Calculated properties

monoclinic Sr3Ag3Au [C2/m, no. 12]
functional: r2SCAN
atomic volume: 29.0 Å3/atom

orthorhombic Mg3SiO4F2 [Pnma, no. 62]
functional: r2SCAN
atomic volume: 10.5 Å3/atom
expt.: volume 10.38 Å³/atom (296 K, diffraction)

monoclinic Na2CeNpS4 [P2/m, no. 10]
functional: r2SCAN
atomic volume: 24.5 Å3/atom

monoclinic Y6Si2TeS3 [C2/m, no. 12]
functional: r2SCAN
atomic volume: 24.0 Å3/atom

monoclinic Rb2Li2NpTe4 [C2/m, no. 12]
functional: r2SCAN+rVV10
atomic volume: 33.2 Å3/atom

tetragonal Tl2Ni2O5 [P4/mmm, no. 123]
functional: r2SCAN+U
atomic volume: 12.1 Å3/atom

monoclinic Cu2NpSb2O4Se2 [C2/m, no. 12]
functional: r2SCAN
atomic volume: 16.4 Å3/atom

La2Ni3AgSn4 [P-4m2]
functional: r2SCAN
atomic volume: 21.2 Å3/atom

Ba3Sr3Sb4As2 [P-62m]
functional: r2SCAN+rVV10
atomic volume: 37.5 Å3/atom

orthorhombic MgZrO3 (magnesium zirconate) [Pnma, no. 62]
functional: r2SCAN
atomic volume: 11.5 Å3/atom

BiCuO3 [P21/c]
functional: r2SCAN
atomic volume: 13.6 Å3/atom

orthorhombic RbBaPdF6 [Imma, no. 74]
functional: r2SCAN
atomic volume: 19.1 Å3/atom

triclinic RhTi5S10 [P-1, no. 2]
functional: r2SCAN
atomic volume: 18.0 Å3/atom

BaSrSnBr6 [P42nm]
functional: r2SCAN+rVV10
atomic volume: 39.7 Å3/atom

orthorhombic FrBrF4 [Immm, no. 71]
functional: r2SCAN
atomic volume: 20.6 Å3/atom

rhombohedral Ti2MnFe3 [R-3m, no. 166]
functional: r2SCAN
atomic volume: 13.5 Å3/atom

cubic Zn4P6N12Se [I-43m, no. 217]
functional: r2SCAN
atomic volume: 12.1 Å3/atom

Cu4Au3Ge [P4/mmm]
functional: r2SCAN
atomic volume: 14.4 Å3/atom

rhombohedral Ca2Mg3Zn [R-3m, no. 166]
functional: r2SCAN
atomic volume: 25.9 Å3/atom

orthorhombic Ac3RhSe2 [Immm, no. 71]
functional: r2SCAN+rVV10
atomic volume: 31.1 Å3/atom

hexagonal CsC6 [P6_3/mmc, no. 194]
functional: r2SCAN
atomic volume: 13.6 Å3/atom

cubic Rb2TlAlF6 [Fm-3m, no. 225]
functional: r2SCAN
atomic volume: 17.5 Å3/atom

cubic Np(BH4)3 [Fm-3c, no. 226]
functional: r2SCAN
atomic volume: 11.3 Å3/atom

RbMnPuSe3 [P21/m]
functional: r2SCAN+rVV10
atomic volume: 30.8 Å3/atom

cubic ZrPdCu4 [F-43m, no. 216]
functional: r2SCAN
atomic volume: 13.5 Å3/atom

Sr2La2CuMnO8 [C2/m]
functional: r2SCAN+U
atomic volume: 13.2 Å3/atom

MnPd7Bi2As2 [I4/mmm]
functional: r2SCAN
atomic volume: 19.5 Å3/atom

orthorhombic YAsTe [Pnma, no. 62]
functional: r2SCAN+rVV10
atomic volume: 25.2 Å3/atom

orthorhombic MgNiGeO4 [Imma, no. 74]
functional: r2SCAN+U
atomic volume: 10.0 Å3/atom

orthorhombic Sc2ZnP [Amm2, no. 38]
functional: r2SCAN
atomic volume: 17.9 Å3/atom

monoclinic Tl3La2TmS6 [C2/m, no. 12]
functional: r2SCAN+rVV10
atomic volume: 27.5 Å3/atom

MoAl3 [Immm]
functional: r2SCAN
atomic volume: 15.0 Å3/atom
expt.: MoAl3 (Cm): volume 15.11 Å³/atom (diffraction)